Computed values

[SevenNet-l3i5 (machine-learned potential)] AgCu₅I₆ in Pm, +1.5% uniaxial strain along [010]: volume = 29.2 Å³ per atom
[PET-OMat-S (machine-learned potential)] LuNiC₂ in Amm2: volume = 11.5 Å³ per atom
[PBE+D3(BJ)] high quartz (silica), +2% biaxial strain in the (0001) plane, other dimensions held: energy relative to the unstrained cell = 8.773 meV/atom, mean in-plane stress, positive in tension = 5.027 GPa
[PBE] wurtzite aluminum nitride in P6₃mc, -2.4% biaxial strain in the (10-10) plane: computed smallest direct gap = 4.167 eV [measured: unstrained AlN (wurtzite, P63mc): band gap 6.2 eV (300 K, direct)]
[PBEsol] CrTiCN in Pmmm, +3% shear strain between [010] and [001]: mean distance to the nearest neighbour = 2.065 Å, shortest distance from Cr to its first shell of neighbours = 2.065 Å, longest distance from Cr to its first shell of neighbours = 2.103 Å
[PBEsol] Cs2AuSbI6 in P4/mmm: energy of formation = -0.92 eV per atom
[MEAM (force field)] B2 cobalt aluminide, +1.5% uniaxial strain along [001]: lowest optical phonon at the zone centre (negative if imaginary) = 291.0 cm⁻¹
[EAM (force field)] Pt₃Cu₃Al₂ in R-3m: elastic constant C11 = 193.4 GPa, elastic constant C12 = 122.3 GPa, elastic constant C13 = 105.1 GPa, elastic constant C33 = 270.9 GPa, elastic constant C44 = 7.99 GPa
[PBEsol] InGa₄N₂Sb₃ in R3m: density of states within about 0.2 eV of the Fermi level = 0.219 states/eV per atom
[CHGNet 0.3.0 (machine-learned potential)] TaSnS₄, two-dimensional crystal, +1.5% uniaxial strain in its plane, at right angles to a shortest lattice vector, other dimensions held: energy relative to the unstrained cell = 0.761 meV/atom, uniaxial stress, positive in tension = 0.371 N/m
[HSE06@PBE] Al₅InWO₁₂ in P1, +1% biaxial strain in the (001) plane: computed band gap = 4.75 eV
[PBE] tetragonal hafnium oxide, -1.5% biaxial strain in the (110) plane (remark: without LO-TO splitting): top optical phonon = 671 cm⁻¹ [measured: unstrained HfO2 (P21/c): highest zone-centre phonon 773 cm⁻¹ (Raman scattering)]
[PBE] TiV₂NbO₈ in Cmmm: volume = 10.8 Å³ per atom
[RPBE] zinc-blende copper(I) chloride, +2% uniaxial strain along [001] (remark: without LO-TO splitting): top optical phonon = 107 cm⁻¹ [measured: unstrained CuCl (F-43m): highest zone-centre phonon 166 cm⁻¹ (4.2 K, inelastic neutron scattering)]
[PBEsol] LiGaVS₄ in Imma, +2% biaxial strain in the (100) plane: net moment = 0.14 μB per atom
[PBEsol] Ta2W3 in Fmmm, +2% uniaxial strain along [100], other dimensions held: density of states within about 0.2 eV of the Fermi level = 0.599 states/eV per atom, energy relative to the unstrained cell = 8.240 meV/atom, uniaxial stress, positive in tension = 7.718 GPa